rhombohedral LaY3Hf4O14 (space group R-3m) was studied in HSE06, where its volume equals 13.2 Å^3/atom. beta-Co was studied in LDA, where its volume equals 10.0 Å^3/atom. As measured, Co (Fm-3m) has a volume of 11.17 Å³/atom (diffraction). Within ωB97X, MgSiAsP (space group C2) (I212121 order) is found to have a calculated bandgap energy of 6.34 eV. tetragonal Co3NiCu2 (space group P4mm) was studied in PBEsol, where its formation energy from the elements equals 0.07 eV atom⁻¹. Within r2SCAN, monoclinic SnGe3O8 (space group C2/m) (uniaxial strain ε = -2% along [100]) is found to have a directionally averaged hole effective mass (harmonic mean) of 1.431 m0, a ΔE vs. the undeformed cell of 2.398 meV per atom and an axial stress under uniaxial loading (tensile positive) of -3.793 GPa. BaSrPd2Rh4In8 (space group P2/m) was studied in PBEsol, where its Debye temperature from elastic wave velocities equals 227.2 K. C12H10Br2CdN2O4 (space group P-1) was studied in LDA (remark: doubtful), where its conduction-band effective mass equals 5.67 m0. orthorhombic Zr3HfO8 (space group Pmm2) ([100]–[010] shear strain: +1.5%) was studied in rev-vdW-DF2 (remark: doubtful), where its directionally averaged hole effective mass (harmonic mean) equals 1.194 m0.